Simulation summary

formula & symmetry & expt. & theory & remark & formation energy [eV per atom] \\
\hline
ilmenite NiTiO3 & R-3 & formation enthalpy = -1202 kJ/mol, or -2.492 eV/atom (298 K, Kubaschewski's thermochemical tables) & r2SCAN+rVV10 & not the ground state; doubtful: it includes the strain energy of another functional's geometry & -2.53 \\
N3TiZr2 & Immm, No. 71 & - & r²SCAN & doubtful: it includes the strain energy of another functional's geometry & -1.93 \\